According to PBEsol, a (010) slab of monoclinic Sc2Te3 (scandium(III) telluride) [C2/c] (12.2 Å thin film) has an E_surf of 0.39 J/m2.

According to r²SCAN, LaYBiTe [R3m] has a D(E) averaged from about 0.2 eV below to about 0.2 eV above E_F of 0.437 states/eV per atom and a Fermi-surface average of v_F of 6.135 10⁵ m/s.

At the optB86b-vdW level, a (100) slab of orthorhombic Cd2HgSe2Te [Imm2] (11.0 Å thin film) (remark: doubtful: it includes the strain energy of another functional's geometry) shows an E_surf of 0.36 J/m2.

According to N12, alpha-TiAu has a D(E) averaged from about 0.4 eV below to about 0.4 eV above E_F of 0.641 states/eV per atom.

At the r²SCAN level, a neutral Hf vacancy in orthorhombic Hf2TiNi4Ge4 [Immm] (33 atoms/cell) shows a D(E) averaged from about 0.4 eV below to about 0.4 eV above E_F of 0.512 states/eV per atom.

According to PBEsol, trigonal V18Cu2NiP3 [P3] has an enthalpy of formation of -0.36 eV atom⁻¹.

According to r2SCAN+rVV10, a Ga-for-Si substitution in orthorhombic Sr2SiO4 (strontium orthosilicate) [Fddd] (substituted fraction x = 1/6) has a ΔE_sub of 6.28 eV.

In experiments on CrCl3 (2D monolayer of edge-sharing CrCl6 octahedra, R-3), the band gap is 2.68 eV (monolayer, film, 4.3 K, scanning tunnelling spectroscopy). At the mBEEF level, a two-dimensional crystal of rhombohedral chromium(III) chloride (2 layers thick) shows a computed electronic band gap of 2.65 eV.